Calculated properties

compound  symmetry  system  method  computed lowest direct bandgap [eV]  lab value
Hg3AsS4Br  P63mc  on the r2SCAN structure  G₀W₀@r2SCAN, plus r2SCAN's shift by spin-orbit coupling  2.88  -
alpha-tellurium dioxide  -  r²SCAN-relaxed geometry  TASK  4.15  smallest direct gap 3.79 eV (alpha-TeO2 (paratellurite), powder, diffuse reflectance spectroscopy)
rock salt silver chloride  -  r²SCAN-relaxed geometry  PBEsol-1/2  4.77  smallest direct gap 5.1 eV (roughly, at an unstated temperature, from the absorption edge)
SrMg3SiN4  I41/a  on the r2SCAN structure  PBE0  4.83  -
cubic cadmium indium sulfide  -  -  GGA-PBEsol  1.30  smallest direct gap 2.47 eV (300 K, photovoltaic effect)
calcium tungstate  I4_1/a  r²SCAN-relaxed geometry  HSE06 with spin-orbit coupling  5.67  -
rhombohedral BiI3  R-3  on the r2SCAN+rVV10 structure  HISS  3.31  smallest direct gap 1.96 eV (single crystal, spectroscopic ellipsometry)
double perovskite tricalcium tungstate  -  -  HSE06, corrected for spin-orbit coupling  4.90  -